First-principles data

Within DFT (PBE), orthorhombic FeH4Li in Cmmm, orthorhombic (remark: without LO-TO splitting) is found to have a highest zone-center phonon of 1966 cm-1. HfTiN in Cmmm (+1.2% uniaxial strain along [001]) was studied in PET-OMat-S (machine-learned potential), where its volume equals 14.0 Å³/atom. WMoSe2Te2 in P3m1 (+2% biaxial strain in the (0001) plane) was studied in rev-vdW-DF2, where its electron effective mass equals 0.84 m_e. In the lab, unstrained LiGaO2 (orthorhombic, class 2mm, Pna21) shows a density of 4.19 g/cm³. LiGaO2 in P4/mmm (-1.6% uniaxial strain along [001]) was studied in DFT-LDA, where its lattice constant a equals 2.922 Å, its lattice constant c equals 3.709 Å, its density equals 5.697 g/cm³, its mean distance to the nearest neighbour equals 1.855 Å, its shortest distance from Li to its first shell of neighbours equals 1.855 Å and its longest distance from Li to its first shell of neighbours equals 2.066 Å. Within DFT-LDA, ZrTaNbN3 in Imm2 is found to have a density of states within about 0.2 eV of the Fermi level of 0.383 states/eV per atom. When Ni3TeO6 (R3) is measured, the highest zone-centre phonon is 693 cm⁻¹ (single crystal, 4 K, polarized Raman). Within SevenNet-0 (machine-learned potential), Ni3TeO6 in R3 (remark: not the ground state; without LO-TO splitting) is found to have a highest zone-center phonon of 606 cm-1. Within DFT (PBE), Ti6GaBSb in P-6 (-0.5% uniaxial strain along [0001]) is found to have a computed band gap of 0.00 eV. Within DFT (PBE), trigonal C2SiTi in P3m1, trigonal (at 3 GPa) (remark: without LO-TO splitting) is found to have a highest zone-center phonon of 805 cm-1. trigonal AlAsIn2P2 in P3m1, trigonal was studied in SevenNet-0 (machine-learned potential), where its shear modulus (Hill average) equals 26.52 GPa, its Young's modulus (Hill average) equals 69.23 GPa, its elastic constant C11 equals 98.54 GPa, its elastic constant C12 equals 39.85 GPa, its elastic constant C13 equals 36.77 GPa and its elastic constant C33 equals 109.0 GPa. In experiments on unstrained Ge2Pt (Pnnm), the band gap is 0 eV (metallic, no gap). Within DFT (PBE), orthorhombic Ge2Pt in Pnnm, orthorhombic (+3% shear strain between [010] and [100]) is found to have a computed band gap of 0.00 eV. CsCl-type CoSi was studied in DFT (PBEsol), where its volume equals 10.4 Å³/atom. cubic TiZn3 in Pm-3m, cubic (on the lattice of VZn3) was studied in MACE-MPA-0 (machine-learned potential), where its bulk modulus equals 159 GPa. Experiment gives MgSiO3 (Pbca) a volume of 10.42 Å³/atom (diffraction). Within SevenNet-l3i5+D3(BJ) (machine-learned potential), MgSiO3 in Cm is found to have a volume of 9.7 Å³/atom. Within r2SCAN meta-GGA, monoclinic Pb2SSe5Sn4 in Cm, monoclinic (-1.5% uniaxial strain along [001]) is found to have a lattice constant c of 7.441 Å. SiC3 in P-6m2 was studied in PBE+D3(BJ), where its volume equals 12.3 Å³/atom. monoclinic N7Nb2Ti5 in C2/m, monoclinic (+0.75% biaxial strain in the (010) plane) was studied in DFT (PBE), where its density of states within about 0.4 eV of the Fermi level equals 0.449 states/eV per atom, its energy relative to the unstrained cell equals 1.936 meV/atom and its mean in-plane stress, positive in tension equals 4.120 GPa.